First-principles data

With WC, we obtain for Mg3La (space group Fm-3m, no. 225) a cell volume per atom of 25.7 Å3/atom. Measurements on it find a volume of 26.16 Å³/atom (diffraction).
With PET-OMAD-S+D3(BJ) (machine-learned potential), we obtain for WMoO4 (space group Cm, no. 8) a cell volume per atom of 11.2 Å3/atom.
With PET-MAD-S 1.6 (machine-learned potential), we obtain for Cd2V2O7 (cadmium pyrovanadate) (space group C2/m, no. 12) (biaxial ε∥ = -1.2%, (001) plane) a cell volume per atom of 13.9 Å3/atom. In the lab, unstrained Cd2V2O7 (P-1) shows a volume of 12.79 Å³/atom (296 K, diffraction).
With PBEsol, we obtain for cubic aluminium phosphide (biaxial ε∥ = +2%, (111) plane) a cell volume per atom of 21.1 Å3/atom.
Calculations on hexagonal BaTiO3 (space group P63/mmc) with rigid-ion Morse (force field) yield a cell volume per atom of 13.3 Å3/atom. In the lab, it shows a volume of 13.21 Å³/atom (296 K, diffraction).
Calculations on rock-salt germanium monoselenide with r²SCAN+rVV10 yield a cell volume per atom of 21.9 Å3/atom. In the lab, GeSe (Pnma) shows a volume of 22.91 Å³/atom (diffraction).
Calculations on fcc platinum (biaxial ε∥ = +0.8%, (001) plane) with PBE yield a cell volume per atom of 15.7 Å3/atom. Experimentally, unstrained Pt (Fm-3m) has a volume of 15.08 Å³/atom (diffraction).
Calculations on high quartz (silicon dioxide) (biaxial ε∥ = +2%, (11-20) plane) with non-SCC DFTB (tight binding) yield a cell volume per atom of 13.3 Å3/atom. Experiment gives unstrained SiO2 (P6222) a volume of 13.23 Å³/atom (diffraction).
Calculations on In2GaAs3 (space group Cc, no. 9) with PBE yield a cell volume per atom of 27.6 Å3/atom.
With PBEsol, we obtain for LiAg2O6 (space group P321, no. 150) a cell volume per atom of 10.3 Å3/atom.
With PET-OMat-S (machine-learned potential), we obtain for TaNbAsP (space group Imm2, no. 44) (biaxial ε∥ = -1.5%, (010) plane) a cell volume per atom of 16.6 Å3/atom.
With PET-OMat-S (machine-learned potential), we obtain for In5GaNAs5 (space group Cm, no. 8) (uniaxially strained by -0.75% along [001]) a cell volume per atom of 25.9 Å3/atom.
With PBE, we obtain for Sc2InGa2N5 (space group R-3m) (+1.5% biaxial strain in the (0001) plane) a cell volume per atom of 11.3 Å3/atom.
With PET-OMat-S (machine-learned potential), we obtain for NaLiSb2F12 (space group R-3m, no. 166) a cell volume per atom of 17.2 Å3/atom.
With PBE, we obtain for Mg3ZnO4 (space group Pm-3m, no. 221) (biaxial ε∥ = +0.8%, (001) plane) a cell volume per atom of 9.8 Å3/atom.
With SevenNet-l3i5 (machine-learned potential), we obtain for O3-type sodium ferrite (remark: not the ground state) a cell volume per atom of 11.0 Å3/atom. In experiments on NaFeO2 (Pna21), the volume is 13.60 Å³/atom (diffraction).
Calculations on PtAu3Sn4 (space group P2/m, no. 10) with PET-OMAD-S (machine-learned potential) yield a cell volume per atom of 21.7 Å3/atom.
Calculations on AlNO4 (space group P3_221, no. 154) with MACE-MPA-0 (machine-learned potential) yield a cell volume per atom of 10.3 Å3/atom.
Calculations on TiSi2C2Sn (space group P3m1, no. 156) with rev-vdW-DF2 yield a cell volume per atom of 14.4 Å3/atom.
Calculations on Ni2TeCS2 (space group P21) with PET-OMat-S (machine-learned potential) yield a cell volume per atom of 15.7 Å3/atom.
Calculations on TaSe2 (space group P63/mmc) with LDA yield a cell volume per atom of 20.9 Å3/atom. When it is measured, the volume is 21.58 Å³/atom (diffraction).
Calculations on Ag2Se (silver(I) selenide) (space group Fm-3m, no. 225) (biaxial ε∥ = -1.2%, (001) plane) with PBE yield a cell volume per atom of 22.2 Å3/atom. In experiments on unstrained Ag2Se (P212121), the volume is 19.80 Å³/atom (diffraction).
Calculations on Ba2FeNbO6 (BFN) (space group P4/mmm, no. 123) with PET-OMat-S (machine-learned potential) yield a cell volume per atom of 14.0 Å3/atom.
With WC, we obtain for ZrBeSi (space group P63/mmc) (+0.75% biaxial strain in the (10-10) plane) a cell volume per atom of 14.5 Å3/atom.